DFT results

compound  space group  case  lab value  method  remark  result
orthorhombic InS  -  -  volume = 23.29 Å³/atom (diffraction)  PET-MAD-S 1.6 (machine-learned potential)  -  volume 24.7 Å3/atom
(010)-oriented orthorhombic Li2TlCl3 surface  Immm  t_film = 5.1 Å  -  HSE06 hybrid DFT  -  mean nearest-neighbor separation 2.496 Å; distance between the top and bottom atomic planes of the slab 2.870 Å; minimum interatomic distance 2.370 Å
(010)-oriented triclinic CsLiCdO2 surface  P-1  t_film = 11.2 Å  -  r²SCAN+D4  -  conduction band minimum below the vacuum level 1.99 eV
hexagonal BaSb  P-62m  neutral missing Ba atom (V_{Ba}) (site 2 of 2), calculated in a cell of 36 atoms  -  r²SCAN+D3(BJ)-ATM  doubtful: the moment doesn't fit the electron count, so bands are partly filled on this k-mesh  net magnetic moment of the simulation cell (spin only) 0.567 μB; largest on-site spin moment 0.171 μB
A15 Fe  -  -  Fe (γ (fcc)): ordered moment = 0.7 μB (for Fe, precipitates in fcc copper, 1.5-4.6 K, neutron diffraction)  r2SCAN meta-GGA  -  electronic DOS in a window of about ±0.4 eV centered on the Fermi energy 0.680 states/eV per atom; near-EF spin polarization -62.74 %; largest on-site spin moment 2.828 μB
TiAg2  P6/mmm  (10-11) surface, 11.1 Å film  -  DFT (PBEsol)  -  surface energy γ 1.47 J/m^2
cubic Y2PdGa  Fm-3m  neutral missing Pd atom (V_{Pd}), 32-atom supercell, referenced to the pure elements  -  r²SCAN+SOC  -  defect formation energy 1.85 eV
trigonal Ge3Si2C  P3m1  -  -  PET-OMAD-S (machine-learned potential)  without LO-TO splitting  ω_max(Γ) 626 cm⁻¹
triclinic TlIn3ZrTe4  P-1  -  -  r2SCAN meta-GGA  -  volume 33.2 Å3/atom
tetragonal TaCoAl2  P4/mmm  neutral missing Co atom (V_{Co}), 32-atom supercell, referenced to the pure elements  -  r2SCAN meta-GGA  -  defect formation energy 0.88 eV
TeSe2  C2/m  sheet, 3 layers  -  DFT-LDA  -  conduction-band effective mass 0.20 m_0
tetragonal Sr2Pd3InSn4  P-4m2  neutral missing Sn atom (V_{Sn}) (site 1 of 3), calculated in a cell of 30 atoms  -  r²SCAN+D3(BJ)  -  electronic DOS in a window of about ±0.4 eV centered on the Fermi energy 0.451 states/eV per atom
cubic PtSbSe  P213  Sb-site Bi (Bi_{Sb}), 1 in every 16 substituted  -  r2SCAN meta-GGA  -  ΔE_sub 0.23 eV
Sc2In3N5  R3m  (11-20) surface, 7.0 Å film  -  DFT (PBEsol)  -  surface energy γ 1.53 J/m^2
orthorhombic TiV5Ag8  Amm2  -  -  r2SCAN meta-GGA  doubtful: the cell and its end members may not have kept one structure  alloy formation enthalpy from the I4/mmm parent compounds Ti3Ag4 and V3Ag4 25.34 meV per atom
(10-11)-oriented trigonal Ca3Mg4Y2 surface  P-3m1  t_film = 12.9 Å  -  HSE06 hybrid DFT  doubtful: it includes the strain energy of another functional's geometry  surface energy γ 0.77 J/m^2